DFT results

## As2BaGa2O7 [R32]
DFT-HSE06 results
high-frequency dielectric constant: 2.93
index of refraction (n): 1.71
Δn: 0.088
sub-bandgap reflectance: 0.069
electronic polarizability volume: 19.4 Å³ per formula unit

## Ba2NBr [R-3m]
r2SCAN and r2SCAN+rVV10 results
high-frequency dielectric constant: 4.98
vibrational part of the static dielectric constant: 27.1
index of refraction (n): 2.23
Δn: 0.107
sub-bandgap reflectance: 0.145
electronic polarizability volume: 15.7 Å³ per formula unit

## eveite (AsHMn2O5)
r2SCAN+U and HSE06 results
high-frequency dielectric constant: 2.94
vibrational part of the static dielectric constant: 4.26
index of refraction (n): 1.71
Δn: 0.039
sub-bandgap reflectance: 0.069
electronic polarizability volume: 11.0 Å³ per formula unit
measured: refractive index = 1.715 (eveite, at 589 nm, orthorhombic crystal), size of the birefringence = 0.032 (eveite, at 589 nm)

## CsF3Fe [C2/c]
DFT-HSE06 results
high-frequency dielectric constant: 2.45
index of refraction (n): 1.57
Δn: 0.007
sub-bandgap reflectance: 0.049
electronic polarizability volume: 6.36 Å³ per formula unit

## Al2Cl8V [C2/c]
DFT-HSE06 results
high-frequency dielectric constant: 2.72
index of refraction (n): 1.65
Δn: 0.070
sub-bandgap reflectance: 0.060
electronic polarizability volume: 24.0 Å³ per formula unit

## In2Se3 (diindium triselenide) [Imm2]
DFT-HSE06 results
high-frequency dielectric constant: 6.66
index of refraction (n): 2.58
Δn: 0.036
sub-bandgap reflectance: 0.195
electronic polarizability volume: 22.7 Å³ per formula unit
measured: In2Se3 (phase not stated): electronic permittivity = 9.53

## ZrNF (zirconium nitride fluoride) [R-3m]
DFT-HSE06 results
high-frequency dielectric constant: 5.09
index of refraction (n): 2.26
Δn: 0.346
sub-bandgap reflectance: 0.149
electronic polarizability volume: 4.87 Å³ per formula unit

## CaCN2 (calcium cyanamide) [R-3m]
DFT-r2SCAN results
high-frequency dielectric constant: 3.20
vibrational part of the static dielectric constant: 4.32
index of refraction (n): 1.79
Δn: 0.463
sub-bandgap reflectance: 0.080
electronic polarizability volume: 5.85 Å³ per formula unit

## LiVO(AsO4) [Pnma]
DFT-HSE06 results
high-frequency dielectric constant: 3.51
index of refraction (n): 1.87
Δn: 0.123
sub-bandgap reflectance: 0.093
electronic polarizability volume: 9.88 Å³ per formula unit

## BaSrCa2Sb2O [I4mm]
r2SCAN and r2SCAN+rVV10 results
high-frequency dielectric constant: 7.68
vibrational part of the static dielectric constant: 9.54
index of refraction (n): 2.77
Δn: 0.180
sub-bandgap reflectance: 0.221
electronic polarizability volume: 33.2 Å³ per formula unit

## α-GaPO4 [P3121]
DFT-HSE06 results
high-frequency dielectric constant: 2.53
index of refraction (n): 1.59
Δn: 0.020
sub-bandgap reflectance: 0.052
electronic polarizability volume: 6.20 Å³ per formula unit
measured: electronic permittivity = 2.57 (optical), refractive index = 1.603 (quartz type, at 589 nm)

## SrC2-II [C2/c]
DFT-r2SCAN results
high-frequency dielectric constant: 3.36
vibrational part of the static dielectric constant: 5.13
index of refraction (n): 1.83
Δn: 0.086
sub-bandgap reflectance: 0.086
electronic polarizability volume: 6.07 Å³ per formula unit

## Ba3Ga2O8Zr [P-3m1]
DFT-HSE06 results
high-frequency dielectric constant: 3.68
index of refraction (n): 1.92
Δn: 0.065
sub-bandgap reflectance: 0.099
electronic polarizability volume: 24.7 Å³ per formula unit

## BaCoO5Sr2 [I4/mcm]
r2SCAN+U and HSE06 results
high-frequency dielectric constant: 4.29
vibrational part of the static dielectric constant: 13.8
index of refraction (n): 2.07
Δn: 0.143
sub-bandgap reflectance: 0.122
electronic polarizability volume: 17.3 Å³ per formula unit

## BiInS3 [Ama2]
DFT-HSE06 results
high-frequency dielectric constant: 7.73
index of refraction (n): 2.78
Δn: 0.537
sub-bandgap reflectance: 0.222
electronic polarizability volume: 20.8 Å³ per formula unit

## Ba2ScWO6 [R-3m]
r2SCAN+U and HSE06 results
high-frequency dielectric constant: 5.95
vibrational part of the static dielectric constant: 24.1
index of refraction (n): 2.44
Δn: 0.092
sub-bandgap reflectance: 0.175
electronic polarizability volume: 20.5 Å³ per formula unit

## YBiSn2O7 [Imma]
DFT-HSE06 results
high-frequency dielectric constant: 4.47
index of refraction (n): 2.11
Δn: 0.011
sub-bandgap reflectance: 0.128
electronic polarizability volume: 18.6 Å³ per formula unit

## Ba2SrUO6 [R-3]
DFT-r2SCAN results
remark: has imaginary modes
high-frequency dielectric constant: 3.90
vibrational part of the static dielectric constant: 17.3
index of refraction (n): 1.97
Δn: 0.027
sub-bandgap reflectance: 0.107
electronic polarizability volume: 20.5 Å³ per formula unit

## AsBiNiO5 [P-1]
r2SCAN+U and HSE06 results
high-frequency dielectric constant: 4.12
vibrational part of the static dielectric constant: 8.61
index of refraction (n): 2.03
Δn: 0.095
sub-bandgap reflectance: 0.116
electronic polarizability volume: 12.7 Å³ per formula unit

## CuTiF6 [P-1]
DFT-HSE06 results
high-frequency dielectric constant: 2.48
index of refraction (n): 1.58
Δn: 0.036
sub-bandgap reflectance: 0.050
electronic polarizability volume: 7.99 Å³ per formula unit

## LaAgTe2 [P21/c]
r2SCAN and r2SCAN+rVV10 results
high-frequency dielectric constant: 10.7
vibrational part of the static dielectric constant: 8.57
index of refraction (n): 3.27
Δn: 0.184
sub-bandgap reflectance: 0.282
electronic polarizability volume: 21.7 Å³ per formula unit

## GeNbRh [F-43m]
DFT-HSE06 results
high-frequency dielectric constant: 18.7
index of refraction (n): 4.32
Δn: 0.000
sub-bandgap reflectance: 0.389
electronic polarizability volume: 10.7 Å³ per formula unit

## CdInSbTe [R3m]
r2SCAN and r2SCAN+rVV10 results
high-frequency dielectric constant: 11.0
vibrational part of the static dielectric constant: 2.68
index of refraction (n): 3.31
Δn: 0.142
sub-bandgap reflectance: 0.287
electronic polarizability volume: 25.5 Å³ per formula unit

## InPS3Se [P1]
DFT-HSE06 results
high-frequency dielectric constant: 5.36
index of refraction (n): 2.32
Δn: 0.094
sub-bandgap reflectance: 0.157
electronic polarizability volume: 21.2 Å³ per formula unit